Simulation summary

monoclinic Fe2LuO4 (C2/m), +1% biaxial strain in the (001) plane
functional: MACE-MPA-0 (machine-learned potential)
cell volume per atom: 13 Å³/atom
experiment: unstrained Fe2LuO4 (R-3m): volume 12.34 Å³/atom (diffraction)

orthorhombic AgNi (Cmmm)
functional: PBEsol
total magnetic moment per atom: 0.1 Bohr magnetons per atom

forsterite (Mg2SiO4) (Pnma), at 6 GPa
functional: PBEsol
cell volume per atom: 10 Å³/atom
experiment: Mg2SiO4 (Pnma) at ambient pressure: volume 10.36 Å³/atom (295 K, diffraction)

LaOs3Pb2 (P6/mmm), at 3 GPa
functional: PET-OMat-S (machine-learned potential)
cell volume per atom: 21 Å³/atom

rhombohedral Sn4Ni3Ru (R3)
functional: PET-OMat-S (machine-learned potential)
remark: without LO-TO splitting
maximum zone-center phonon frequency (no LO-TO splitting): 208 cm⁻¹

monoclinic ordered Hf0.5Ti0.5I4 (P2), +0.5% uniaxial strain along [010]
functional: PBE+D3(BJ)
lattice parameter a: 6.891 Å
unit-cell parameter b: 8.281 Å
cell parameter along the c axis: 7.046 Å
crystal density: 5.392 g/cc
average distance from each atom to its closest neighbor: 2.713 Å
minimum first-shell distance around I: 2.583 Å

trigonal Au6Tl4S5 (P31m)
functional: PET-OMat-S (machine-learned potential)
remark: without LO-TO splitting
maximum zone-center phonon frequency (no LO-TO splitting): 340 cm⁻¹

hexagonal ReB2, at 2 GPa
functional: PET-OMat-S (machine-learned potential)
cell volume per atom: 9 Å³/atom
experiment: ReB2 (P63/mmc) at ambient pressure: volume 9.08 Å³/atom (diffraction)

Sc2InGaN4 (Pmm2), +0.5% biaxial strain in the (001) plane
functional: LDA
electron band mass: 0.43 mₑ

cubic Ti2C
functional: r²SCAN
cell volume per atom: 13 Å³/atom

monoclinic ordered Sn0.5Ge1.5SiN4 (Pm), +1% biaxial strain in the (010) plane
functional: PBE
strain energy E_s: 2.795 meV atom⁻¹
average in-plane stress (tensile positive): 3.729 GPa

Cd2BeS2Se (Imm2)
functional: PET-MAD-S 1.6 (machine-learned potential)
polycrystalline shear modulus in the Voigt-Reuss-Hill approximation: 25.54 GPa
aggregate Young's modulus Y (VRH): 67.77 GPa
Voigt-Reuss-Hill Poisson ratio ν_VRH: 0.327
longitudinal sound velocity v_l (polycrystalline): 4.588 km s⁻¹
polycrystalline transverse sound velocity: 2.328 km s⁻¹
Debye temperature from elastic wave velocities: 276.7 K

tetragonal SnHfPb2O6 (P4/mmm), at 5 GPa
functional: revTPSS
electron band mass: 0.26 mₑ

tetragonal MgSnO2 (P4mm), at 6 GPa
functional: r2SCAN+D3(BJ)
calculated energy band gap: 1.1 eV

Cs2AlGaS4 (C2), +2.4% biaxial strain in the (001) plane, other dimensions held
functional: PBEsol
remark: doubtful
reciprocal of the direction-averaged inverse hole effective mass: 2.590 mₑ

monoclinic Nb5Zr (P2/m), +1.5% uniaxial strain along [010], other dimensions held
functional: PBE+SOC
density of states within about 0.2 eV of the Fermi energy: 1.532 states/eV per atom